ilesite (MnSO4·4H2O): theory against experiment

### Density
| source | value | notes |
|---|---|---|
| r²SCAN+U+rVV10 | 2.33 g/cm³ | calculated |
| experiment | 2.261 g/cm³ | monoclinic, 288 K, pycnometry |
| experiment | 2.26 g/cm³ | - |

### Formation energy
| source | value | notes |
|---|---|---|
| r²SCAN+U+rVV10 | -1.342 eV/atom | calculated |
| experiment | -2256.4 kJ/mol for MnSO4(H2O)4, or -1.2992 eV/atom | formation enthalpy, 298 K |
| experiment | -2257 kJ/mol for MnSO4(H2O)4, or -1.3 eV/atom | formation enthalpy, monoclinic, 298 K |
| experiment | -539.3 kcal/mol for MnSO4(H2O)4, or -1.299 eV/atom | formation enthalpy, 298 K, from decomposition pressures and heats of solution |

### Volume
| source | value | notes |
|---|---|---|
| r²SCAN+U+rVV10 | 8.82 Å³/atom | calculated |
| experiment | 9.23 Å³/atom | diffraction |
| experiment | 9.23 Å³/atom | 293 K, diffraction |